When KCrSe2 (R-3m) is measured, the saturation moment per atom is 0.6825 μB (in a saturating field, 2 K, vibrating-sample magnetometry). DFT-HSE06 gives KCrSe2 in R-3m, no. 166 a magnetic moment of 0.75 μB per atom. EAM (force field) gives FeCo3Pd in P-1, no. 2 (uniaxially strained by +0.5% along [010]) a volume of 12.1 Å³ per atom. r²SCAN+SOC predicts that Ta5W4Mo in P4/mmm, no. 123 (uniaxially strained by -1.5% along [110]) has a density of states within about 0.2 eV of the Fermi level of 0.679 states/eV per atom. DFT-r2SCAN predicts that Zr2Ti3Ge4 in P21/c (+0.8% biaxial strain in the (001) plane) has a density of states within about 0.4 eV of the Fermi level of 0.588 states/eV per atom, an energy relative to the unstrained cell of 1.939 meV/atom and a mean in-plane stress, positive in tension of 2.386 GPa. optPBE-vdW predicts that Cd4ZnSe3STe in C2 (C2 order with 50% unlike pairs) (remark: doubtful: it includes the strain energy of another functional's geometry) has an energy relative to the Imm2 order with 40% unlike pairs of -0.346 meV/atom. DFT-HSE06 predicts that Au6Si in R-3, no. 148 has a volume of 17.3 Å³ per atom. DFT-r2SCAN gives CsKI2O6 in Pm, no. 6 a calculated band gap of 3.15 eV. PET-MAD-S 1.6 (machine-learned potential) predicts that GaB3N2P2 in Pm, no. 6 has a formation energy of -0.30 eV per atom. TASK gives Y3PtLi2 in P-3m1, no. 164 (keeping the Y3PtZn2 lattice) a density of states within about 0.2 eV of the Fermi level of 0.518 states/eV per atom. DFT-r2SCAN predicts that LiCuAlGaSe4 in Aem2 (remark: doubtful: it includes the strain energy of another functional's geometry) has an energy relative to the I-4 order of -0.563 meV/atom. PET-OMat-S (machine-learned potential) predicts that AgIn2PSe2 in I-4m2, no. 119 has a volume of 28.1 Å³ per atom. DFT-PBEsol predicts that YRu2Hg3 in P6/mmm has a bulk modulus of 127 GPa. DFT (LDA) predicts that YTaN2O in Ima2, no. 46 (remark: doubtful: it includes the strain energy of another functional's geometry) has an energy relative to the Fmmm structure of -39.84 meV/atom. DFT-r2SCAN predicts that Cd7S5Se2 in C2/m, no. 12 has a formation energy of -0.72 eV per atom. MACE-MPA-0 (machine-learned potential) predicts that Mn3Bi in Cmcm, no. 63 has a shear modulus (Hill average) of 32.69 GPa, a Young's modulus (Hill average) of 79.60 GPa, a Poisson's ratio (Hill average) of 0.217, a longitudinal speed of sound in a polycrystal of 3.128 km/s, a transverse speed of sound in a polycrystal of 1.879 km/s and an elastic Debye temperature of 241.8 K. SCAN gives Sr2FeZnO6 in Fm-3m, no. 225 (at p = 6 GPa) a density of states within about 0.2 eV of the Fermi level of 0.412 states/eV per atom, a spin polarisation near the Fermi level of -92.32 % and a largest spin moment on one atom of 2.359 μB. DFT-PBEsol gives AuAlO2 in Pna21, no. 33 a formation energy of -1.72 eV per atom. PBEsol+SOC gives URh2Si2 in I4/mmm (+3.6% biaxial strain in the (110) plane) a calculated band gap of 0.00 eV. r²SCAN+rVV10 predicts that V2GaCl6 in C2/m, no. 12 has a largest spin moment on one atom of 2.481 μB. PBEsol+DMFT predicts that MnNi7 in Fm-3m, no. 225 has a largest lasting moment of a d shell in the paramagnet of 3.530 μB and a largest instantaneous moment of a d shell of 3.688 μB. DFT-r2SCAN gives In3AlP2Sb2 in Amm2, no. 38 an energy relative to the Cmm2 order of 5.765 meV/atom. DFT-r2SCAN gives Ba2ScFeO6 in P4/mmm, no. 123 (P4/mmm site ordering, fraction of unlike pairs = 67%) a largest spin moment on one atom of 2.794 μB and an energy relative to the Fm-3m order of 20.87 meV/atom. DFT-r2SCAN predicts that Ti8MoWCo6 in I4/mmm, no. 139 (keeping the Ti8MoWRh6 lattice) has a magnetic moment of 0.26 μB per atom. DFT-r2SCAN predicts that Co4Ga3Sn in P4/mmm (-1.5% uniaxial strain along [100]) has a lattice constant c of 12.18 Å, a density of 9.517 g/cm³, a mean distance to the nearest neighbour of 2.493 Å, a shortest distance from Sn to its first shell of neighbours of 2.688 Å, a longest distance from Sn to its first shell of neighbours of 3.216 Å and a mean transverse strain of 0.462 %. HSEsol predicts that B2 RuGa in Pm-3m (-1.5% biaxial strain in the (001) plane) has a density of states within about 0.2 eV of the Fermi level of 0.516 states/eV per atom and a mean Fermi velocity of 8.404 10⁵ m/s. In experiments on CaWO4 (I41/a), the refractive index is 1.92 (at 430 nm). DFT-r2SCAN gives CaWO4 in I41/a an onset of strong absorption (10 per μm) of 4.924 eV, a reflectance at 589 nm of 12.91 %, a refractive index at 589 nm of 2.122, an extinction coefficient at 589 nm of 0.000, a refractive index at 193 nm of 2.043 and an extinction coefficient at 193 nm of 0.784. PBEsol+D3(BJ) predicts that chlorotrifluorosilane in Cmc21, no. 36 (at p = 3 GPa) has an electron effective mass of 0.53 electron masses. TM gives FeSi-type ZrSb a density of states within about 0.2 eV of the Fermi level of 0.406 states/eV per atom. DFT-PBEsol gives Sr4Te3S in Pm-3m, no. 221 ([001] axis strained by +2%, remaining dimensions unchanged) (remark: without LO-TO splitting) a highest zone-center phonon of 148 cm⁻¹. SevenNet-l3i5 (machine-learned potential) gives Ta5Nb in P-3m1, no. 164 (uniaxially strained by +0.75% along [0001]) a volume of 18.3 Å³ per atom. LAK gives Y2Hg2In in P4/mbm, no. 127 (remark: doubtful: it includes the strain energy of another functional's geometry) a formation energy of -0.28 eV per atom. r²SCAN+D3(BJ) gives Sn2S3Se in P3m1, no. 156 a volume of 23.8 Å³ per atom.